Zr₂MgO₅(001) in Cmcm, 5.2 Å film
functional: GGA-PBEsol
ionisation energy: 5.48 eV

anosovite-type tantalum(V) nitride(010), 10.2 Å film
functional: GGA-PBEsol
ionisation energy: 6.18 eV
experiment: Ta3N5 (orthorhombic, Cmcm): ionisation energy = 6.2 eV (nanostructure, UPS)

InBP₂, (112̄0) thin film, about 7 Å thick (on the ordered crystal's own axes)
functional: GGA-PBEsol
ionisation energy: 5.01 eV

zinc-blende Si₀.₅Ge₀.₅(110), 11.9 Å film, hydrogen-capped
functional: HSE
ionisation energy: 4.92 eV

HgKSb(112̄0) in P6₃/mmc, 7.2 Å film
functional: GGA-PBEsol
ionisation energy: 3.86 eV

Al₂SrSi₂(101̄1) in P3̄m1, 6.5 Å film
functional: PBE+D3
ionisation energy: 4.27 eV

PdCs₂I₂F₄(100) in C2/m, 17.7 Å film
functional: GGA-PBE
ionisation energy: 5.69 eV

GaInO₃ II(101̄0), 5.8 Å film
functional: HSE06@PBE
ionisation energy: 7.61 eV

CsAgCl2 in Cmcm, (001) surface, 5.8 Å film
functional: GGA-PBE
ionisation energy: 5.46 eV

BeGeAs2 in R3m, (11-20) surface, 3.8 Å film
functional: RPBE
ionisation energy: 5.24 eV

TiLa₂MgO₆(112̄0) in R3̄, 5.6 Å film
functional: GGA-PBEsol
ionisation energy: 5.83 eV

anti-CdCl2-type Cs2O in R-3m, (11-20) surface, 6.2 Å film
functional: GGA-PBE
ionisation energy: 2.36 eV